Calculated properties

## half-Heusler MgAuSn, pressure: 6 GPa
PBE+D3(BJ) results
average volume per atom: 21.0 Å³ per atom
observed: MgAuSn (F-43m) at ambient pressure: volume = 21.95 Å³/atom (diffraction)

## NaCl-type strontium selenide
optB88-vdW results
average volume per atom: 30.9 Å³ per atom
observed: volume = 30.23 Å³/atom (diffraction)

## GaInAsN [R3m, no. 160]
GGA-PBE results
average volume per atom: 19.8 Å³ per atom

## Ti6ZnSn [P-6m2, no. 187], -1% isotropic strain within the (11-20) plane
GGA-PBEsol results
average volume per atom: 16.4 Å³ per atom

## HfZrO4 [P21/m]
GGA-PBEsol results
average volume per atom: 11.0 Å³ per atom

## LiMg14Ga [Amm2, no. 38]
PET-OMat-S (machine-learned potential) results
average volume per atom: 21.9 Å³ per atom

## B2 IrAl
GGA-PBEsol results
average volume per atom: 13.4 Å³ per atom

## 18R-zinc sulphide, +1% uniaxial strain parallel to [0001]
GGA-PBEsol results
average volume per atom: 19.3 Å³ per atom
observed: unstrained ZnS (8-layer polytype, P63mc): volume = 19.71 Å³/atom (diffraction)

## InScNP [P3m1, no. 156]
PET-OMAD-S (machine-learned potential) results
average volume per atom: 19.1 Å³ per atom

## ordered Mg0.5Cd0.25Zn0.25O [P3m1, no. 156]
LDA results
average volume per atom: 12.6 Å³ per atom

## L12 Pd3Pt [Pm-3m]
MACE-MPA-0 (machine-learned potential) results
average volume per atom: 15.4 Å³ per atom

## In2AlGaO6 [Cm], -4.5% biaxial strain in the (100) plane
RPBE results
average volume per atom: 12.5 Å³ per atom

## Ba2TiTaO6 [P4/mmm, no. 123], -2.4% isotropic strain within the (100) plane
MACE-MPA-0 (machine-learned potential) results
average volume per atom: 13.4 Å³ per atom

## ordered Ga0.5Al0.5P [R3m, no. 160], +1% isotropic strain within the (11-20) plane
MACE-MPA-0 (machine-learned potential) results
average volume per atom: 21.1 Å³ per atom

## beta-lead(IV) oxide
r²SCAN results
average volume per atom: 14.2 Å³ per atom
observed: volume = 13.87 Å³/atom (diffraction)

## B2 NiTi [Pm-3m]
LDA results
average volume per atom: 12.6 Å³ per atom
observed: NiTi (P21/m): volume = 13.68 Å³/atom (diffraction)